{"compound": "Sr2ZrTiO6", "space_group": "P4/mmm", "system": "1 + 1 superlattice", "method": "PBE", "remark": "doubtful", "m_e* [mₑ]": 0.67}
{"compound": "rutile VO2", "space_group": "P42/mnm", "experiment": "volume 9.77 Å³/atom (diffraction)", "method": "MACE-MPA-0 (machine-learned potential)", "remark": "doubtful: it relaxed to a cell whose proportions differ from the given one's by over 8%", "volume per atom [Å³/atom]": 10}
{"compound": "N1 Ta1 W1", "space_group": "R3m, rhombohedral", "system": "(1,1) superlattice", "method": "PET-OMat-S (machine-learned potential)", "compression modulus [GPa]": 277}
{"compound": "Co1 Cu2 Pt2 Ru1 Ti2", "space_group": "Pmmm, orthorhombic", "system": "(1,1) superlattice", "method": "PBEsol", "remark": "doubtful", "density of electronic states g(E) within roughly 0.4 eV on either side of the Fermi level [states/eV per atom]": 0.486, "spin polarization near E_F [%]": -7.59}